Simulation summary

With vdW-DF-cx, we obtain for HgF (space group I4/mmm) (at 0.5 GPa) a theoretical Eg^dir of 2.103 eV.
Calculations on C₅H₆N₄S (space group P2₁, No. 4) with HSE06+D3 yield a theoretical Eg^dir of 2.190 eV.
Calculations on Al₂GeMgO₆ (space group P3̄m1, No. 164) (-0.8% biaxial strain in the (0001) plane) with DFT (LDA) yield a theoretical Eg^dir of 0.256 eV.
With rev-vdW-DF2, we obtain for As₄BGa₄P (space group Imm2, No. 44) a theoretical Eg^dir of 0.284 eV.
With DFT-PBEsol, we obtain for GeO₄Ti (space group P2₁/c, No. 14) a theoretical Eg^dir of 1.452 eV.
With HSEsol, we obtain for PtSTe (space group F4̄3m, No. 216) a theoretical Eg^dir of 1.362 eV.
With DFT-r2SCAN, we obtain for rock-salt InN (space group Fm-3m) (-2.4% biaxial strain in the (001) plane) a theoretical Eg^dir of 1.349 eV. In experiments on unstrained InN (P63mc), the band gap is 0.7 eV (approximate).
With DFT (LDA), we obtain for O₆V₂Zn (space group C2, No. 5) a theoretical Eg^dir of 2.514 eV. When O6V2Zn (C2/m) is measured, the smallest direct gap is 2.6 eV (powder, diffuse reflectance).